[LDA] monoclinic Be3Cu(0 0 1) (space group C2/m, No. 12), film thickness 19.3 Å: γ_surf = 2.4 J m⁻²
[PBE0@PBE] polar orthorhombic ZrO2: calculated lowest direct bandgap = 6.755 eV [experimental value: ZrO2 (monoclinic, P21/c): smallest direct gap = 5.3 eV (electron energy loss spectroscopy)]